DFT results

Formula  Space group  Case  lab value  Method  Remark  Result
BaH2SiP4O14  P-1  Ge substituting for P (Ge_{P}) (site 2 of 2), substitution level 1/8  -  HSE06 hybrid DFT  -  calculated largest eigenvalue gap in the neighborhood of the Fermi level 5.075 eV; calculated energy of the lowest unoccupied state relative to the highest occupied state 2.098 eV; total magnetization of the cell 1 μB; maximum site-projected spin moment 0.797 μB
In2Si2P3Br3  -  sheet  -  HSE06 hybrid DFT  -  calculated largest eigenvalue gap in the neighborhood of the Fermi level 2.464 eV; calculated energy of the lowest unoccupied state relative to the highest occupied state 2.464 eV
tetradymite-type Sb2SeTe2  R-3m  As substituting for Sb, 12.5% As  undoped Sb2SeTe2 (R-3m): band gap 0.34 eV (296 K, optical transmission)  HSE06+D3  -  calculated largest eigenvalue gap in the neighborhood of the Fermi level 0.366 eV; calculated energy of the lowest unoccupied state relative to the highest occupied state 0.366 eV
HfTiSi2O8  Pm  Zr substituting for Hf, 1 in 4  -  SG4  -  calculated largest eigenvalue gap in the neighborhood of the Fermi level 1.831 eV; calculated energy of the lowest unoccupied state relative to the highest occupied state 1.831 eV
Al4Ga3P3Sb4  Cm  -  -  HSE06 hybrid DFT  -  calculated largest eigenvalue gap in the neighborhood of the Fermi level 1.274 eV; calculated energy of the lowest unoccupied state relative to the highest occupied state 1.274 eV
calcium metaborate  P1  neutral B vacancy (V_{B}) (3-fold site), 28-atom simulation cell  -  DD-RSH-CAM  -  calculated largest eigenvalue gap in the neighborhood of the Fermi level 7.060 eV; calculated energy of the lowest unoccupied state relative to the highest occupied state 7.060 eV; total magnetization of the cell 1 μB; maximum site-projected spin moment 0.779 μB
In3NPAs  Cm  neutral In vacancy (V_{In}) (next to 2 N), 36-atom simulation cell  -  HSE06 hybrid DFT  doubtful: the moment doesn't fit the electron count, so bands are partly filled on this k-mesh  calculated largest eigenvalue gap in the neighborhood of the Fermi level 0.277 eV; calculated energy of the lowest unoccupied state relative to the highest occupied state 0.000 eV; total magnetization of the cell 0.500 μB; maximum site-projected spin moment 0.077 μB
melilite CoSr2Ge2O7  -  neutral O vacancy (V_{O}) (next to 1 Co and 1 Ge), 48-atom simulation cell  -  HSE06 hybrid DFT  -  calculated largest eigenvalue gap in the neighborhood of the Fermi level 3.590 eV; calculated energy of the lowest unoccupied state relative to the highest occupied state 3.590 eV; total magnetization of the cell 12 μB; maximum site-projected spin moment 2.613 μB
Ti4Pb2O9F2  C2/m  -  optical gap 3.0 eV (at an unstated temperature, by diffuse reflectance spectroscopy)  DD-r²SCANH  -  calculated largest eigenvalue gap in the neighborhood of the Fermi level 4.215 eV; calculated energy of the lowest unoccupied state relative to the highest occupied state 4.215 eV
aluminum orthoniobate  P2/c  -  -  HLE17  -  calculated largest eigenvalue gap in the neighborhood of the Fermi level 3.327 eV; calculated energy of the lowest unoccupied state relative to the highest occupied state 3.327 eV
ScY3O6  R-3  -  -  DSH  -  calculated largest eigenvalue gap in the neighborhood of the Fermi level 7.588 eV; calculated energy of the lowest unoccupied state relative to the highest occupied state 7.588 eV
α-plumbous oxide  -  -  band gap 1.8 eV (tetragonal alpha-PbO (litharge), single crystal, reflectivity)  HISS  -  calculated largest eigenvalue gap in the neighborhood of the Fermi level 2.152 eV; calculated energy of the lowest unoccupied state relative to the highest occupied state 2.152 eV
C-type lutetium disilicate  -  Li substituting for Si (Li_{Si}), substitution level 1/6  undoped Lu2Si2O7 (C2/m): optical gap 7.15 eV (10 K, exciton peak in synchrotron VUV luminescence excitation)  HSE06 hybrid DFT  -  calculated largest eigenvalue gap in the neighborhood of the Fermi level 3.483 eV; calculated energy of the lowest unoccupied state relative to the highest occupied state 1.322 eV; total magnetization of the cell 3 μB; maximum site-projected spin moment 0.771 μB
Al5GaP3As3  Pmm2  neutral P vacancy (V_{P}) (site 3 of 3), 24-atom simulation cell  -  DFT-LDA  -  calculated largest eigenvalue gap in the neighborhood of the Fermi level 0.668 eV; calculated energy of the lowest unoccupied state relative to the highest occupied state 0.000 eV
Mg2Zn2S3Se  Pm  -  -  optB86b-vdW+U  -  calculated largest eigenvalue gap in the neighborhood of the Fermi level 2.444 eV; calculated energy of the lowest unoccupied state relative to the highest occupied state 2.444 eV
Hg3Cd2Se2Te3  Cm  -  -  CAM-B3LYP  -  calculated largest eigenvalue gap in the neighborhood of the Fermi level 2.365 eV; calculated energy of the lowest unoccupied state relative to the highest occupied state 2.365 eV